First-principles data

## WZnSrBaO6 (I-4, tetragonal)
DFT-HSE06 results
calculated band gap: 4.57 eV
lab value: WZnSrBaO6 (Fm-3m): band gap 3.5 eV (powder, 295 K, diffuse reflectance)

## 2H-GaP
G0W0 with spin-orbit coupling results
calculated band gap: 2.31 eV
lab value: GaP (wurtzite, P63mc): band gap 2.13 eV (nanostructure, 4 K)

## (3 1 1) Cr2AgSe4 surface (Fd-3m, cubic)
DFT-r2SCAN results
surface energy: 0.63 J/m²

## CaSb2Te4 (R-3m, rhombohedral)
r2SCAN's bands fitted to HSE06's (with spin-orbit coupling) results
electronic band gap used (HSE06 hybrid functional, spin-orbit effects included): 0.53 eV

## AlZn2CuTe4 (I-42m, tetragonal)
r2SCAN+rVV10 results
lattice thermal conductivity κa at 300 K from r2SCAN BTE calculations: 12.61 W/mK
b-axis κl at T = 300 K obtained by solving the BTE with the r²SCAN functional: 12.61 W/mK
κL along c at 300 K (r2SCAN-BTE): 12.29 W/mK
phonon mean-free-path at a normalised accumulated thermal conductivity of 0.5 at 300 K (Peierls–Boltzmann equation, r²SCAN): 224.8 nm
directionally averaged lattice thermal conductivity κl at 300 K for a monoisotopic composition (Peierls–Boltzmann equation, r2SCAN): 12.84 W/mK
proportion of heat-carrying phonon scattering due to four-phonon interactions in an r2SCAN BTE calculation at 300 K: 16.6 %

## Ga3Au2 (P63/mmc, hexagonal)
DFT-r2SCAN results
atomic volume: 18.8 Å3/atom

## V2Cu (Immm)
DFT-r2SCAN results
net magnetization: 0.00 μB per atom

## Ga2Mn (P4/mmm, tetragonal)
r2SCAN+rVV10 results
formation enthalpy: -0.17 eV/atom

## AlTi3O (Cmcm, orthorhombic)
r2SCAN, for the best-conducting or the mean polarisation results
remark: above a zero of ε1 at 1.33 eV that is too damped to count
lowest plasmon energy (best-conducting or mean polarization): 16.58 eV

## defect chalcopyrite Ga2ZnSe4
DFT-HSE06 results
calculated Eg (direct): 2.49 eV
calculated band-gap energy (incl. SOC): 2.34 eV
calculated density: 5.04 g/cc
E_hull (compound itself excluded from the hull): -26 meV/atom
lab value: band gap 2.2 eV (defect chalcopyrite, 298 K, approximate), density 5.21 g/cm³ (defect chalcopyrite, structure assignment uncertain)

## MgCdZn2S4 (I-42m)
r2SCAN+rVV10 results
maximum directional lattice thermal conductivity at 300 K from the Boltzmann transport equation with r2SCAN: 11.32 W/mK

## (10-10) PbPrNa surface (P63/mmc, hexagonal)
DFT-r2SCAN results
surface energy: 0.65 J/m²

## Ti2CaBaO6 (Amm2, orthorhombic)
r2SCAN, without spin-orbit coupling, over all directions results
effective mass of electrons: 0.85 m_e

## AgGaSeS (Cc)
strained cells' stresses (r2SCAN+rVV10) results
AMSET input longitudinal modulus: 83 GPa

## InZnAsTe (R3m, rhombohedral), temperature: 300, mass of: Te, mass: 74.9
Boltzmann equation in r2SCAN, with Te's mass set to 74.9 results
wave-like tunneling fraction of the lattice thermal conductivity at 300 K from the Boltzmann transport equation in r2SCAN with the mass of one element altered: 0.54 %
four-phonon contribution to the total scattering rate of heat-carrying phonons at 300 K with one element's mass modified (BTE, r2SCAN): 13.5 %
phonon mean free path at 50% cumulative lattice thermal conductivity at 300 K (BTE, r2SCAN, one element's mass changed): 180.6 nm
lattice thermal conductivity along the a axis at 300 K from the Boltzmann transport equation in r2SCAN with the atomic mass of one element changed: 13.58 W/mK
r2SCAN lattice thermal conductivity κ_lat in the b direction at 300 K from the Boltzmann transport equation with one element's mass altered: 13.58 W/mK
κph ∥ c (300 K, phonon BTE, DFT-r2SCAN, modified mass for one element): 10.82 W/mK

## Zn2HgMgS4 (I-4, tetragonal)
r2SCANh results
formation enthalpy: -0.98 eV/atom

## ZnMg2Se2S (Cmc21, orthorhombic)
r2SCAN+rVV10 results
calculated density: 3.56 g/cc
E_hull (compound itself excluded from the hull): 46 meV/atom
E_coh per atom: 3.59 eV/atom

## ScRbO2 (R-3m, rhombohedral)
DFT-r2SCAN results
formation enthalpy: -2.93 eV/atom

## (1 1 0) D8m V5Si3 surface
DFT-r2SCAN results
surface energy: 2.77 J/m²

## B2 InTe
r2SCAN+rVV10 results
atomic volume: 28.1 Å3/atom
lab value: InTe (Fm-3m): volume 29.22 Å³/atom (diffraction)

## (0001) shandite-type Tl2Pd3S2 surface
r2SCAN+rVV10 results
work function φ: 4.62 eV

## IrRbSi (P4/nmm, tetragonal)
optB86b-vdW results
atomic volume: 25.0 Å3/atom

## CrCuCs2S4 (Fddd, orthorhombic)
DFT-r2SCAN results
calculated band gap: 0.00 eV

## wakefieldite (VYO4)
DFT-r2SCAN results
lattice thermal conductivity κa at 300 K from r2SCAN BTE calculations: 8.04 W/mK
b-axis κl at T = 300 K obtained by solving the BTE with the r²SCAN functional: 8.04 W/mK
κL along c at 300 K (r2SCAN-BTE): 11.30 W/mK
phonon mean-free-path at a normalised accumulated thermal conductivity of 0.5 at 300 K (Peierls–Boltzmann equation, r²SCAN): 24.1 nm
directionally averaged lattice thermal conductivity κl at 300 K for a monoisotopic composition (Peierls–Boltzmann equation, r2SCAN): 9.14 W/mK
proportion of heat-carrying phonon scattering due to four-phonon interactions in an r2SCAN BTE calculation at 300 K: 9.0 %
lab value: thermal conductivity 8.9 W/(m K) (in the basal plane, 295 K, quasi-one-dimensional flash method), thermal conductivity 12.1 W/(m K) (along c, 295 K, quasi-one-dimensional flash method)

## spinel Cr2CoO4, temperature: 300
Boltzmann equation in PBEsol results
remark: without scattering by spins
average lattice thermal conductivity at 300 K from the Boltzmann transport equation (PBEsol): 31.14 W/mK
phonon thermal conductivity κph in the direction where it is lowest, from the Boltzmann equation with the PBEsol functional at 300 K: 31.14 W/mK
ratio of highest to lowest directional lattice thermal conductivity at 300 K from the Boltzmann transport equation with PBEsol: 1.00

## In5PdLa (P4/mmm, tetragonal)
phonons alone in r2SCAN, at 300 K results
electron MFP at 300 K (r²SCAN, incl. SOC correction if any): 8.4 nm
electron-phonon resistivity ρe-ph at T = 300 K: 18.04 μΩ·cm

## Ba4CaMn2MoO12 (R3m)
Boltzmann equation in r2SCAN+U results
remark: without scattering by spins
r2SCAN+U anisotropy ratio (max/min) of the lattice thermal conductivity at 300 K: 1.02
lattice thermal conductivity along the least conductive direction at 300 K (r2SCAN+U): 1.20 W/mK
directionally averaged κL at 300 K (BTE, r2SCAN+U): 1.21 W/mK

## Ga2CoO4 (Fd-3m, cubic)
HSE06, on the structure from r2SCAN+U, of the electrons alone, at long wavelengths results
birefringence δ: 0.000
real part of the refractive index: 1.949
lab value: refractive index 1.98 (spinel, single crystal, at 800 nm, ellipsometry)

## Sr3TaAs3O (Pnma)
AMSET without the carriers' screening of phonons (r2SCAN's bands fitted to HSE06's, with spin-orbit coupling) results
polar optical phonon (POP) fraction of intrinsic hole scattering at 600 K: 96 %
p-type power factor anisotropy at 600 K (AMSET, best-axis peak over worst-axis value at the same doping): 7.2
(S²σ)_max for hole doping along the highest-PF axis (AMSET, T = 600 K): 3.8 μW/(cm K²)
AMSET electrical conductivity at 600 K for a hole concentration of 10¹⁹ cm⁻³: 6 S/cm
hole drift mobility μ computed using AMSET at a carrier density of 10¹⁹ cm⁻³ and 600 K: 4 cm² V⁻¹ s⁻¹

## In5TlS7 (P21/m, monoclinic)
AMSET without the carriers' screening of phonons (r2SCAN's bands fitted to HSE06's, with spin-orbit coupling) results
μe (AMSET, 900 K): 9 cm² V⁻¹ s⁻¹
n-type PF_max at 900 K calculated with AMSET: 8.2 μW/(cm K²)
n-type Seebeck coefficient S (10¹⁹ cm⁻³, 900 K, AMSET): -413 uV/K
peak dimensionless figure of merit for electron carriers at 900 K with an assumed phonon thermal conductivity κph: 0.52
electron mobility μe at 900 K along the second-highest-mobility axis (AMSET): 8 cm² V⁻¹ s⁻¹
electron POP scattering rate at 900 K (undoped crystal): 371.5 per ps

## VOF (Pmn21, orthorhombic)
r2SCAN+U results
thermal-conductivity-weighted median phonon mean free path Λ50 at 300 K (Boltzmann transport, r2SCAN with Hubbard U): 24.6 nm
Γ_4ph/Γ_total of heat-carrying phonons at 300 K (r2SCAN+U, BTE): 4.0 %
κL/κL,bulk for 50 nm grains at 300 K (r2SCAN+U): 63 %

## In3Se2S2 (C2/m, monoclinic)
r2SCAN+rVV10 results
plasma frequency ωp along a: 1.88 eV
b-axis plasma energy ħω_p: 4.13 eV
Drude plasma frequency for E ∥ c: 4.12 eV
largest principal value of the plasma frequency tensor: 4.13 eV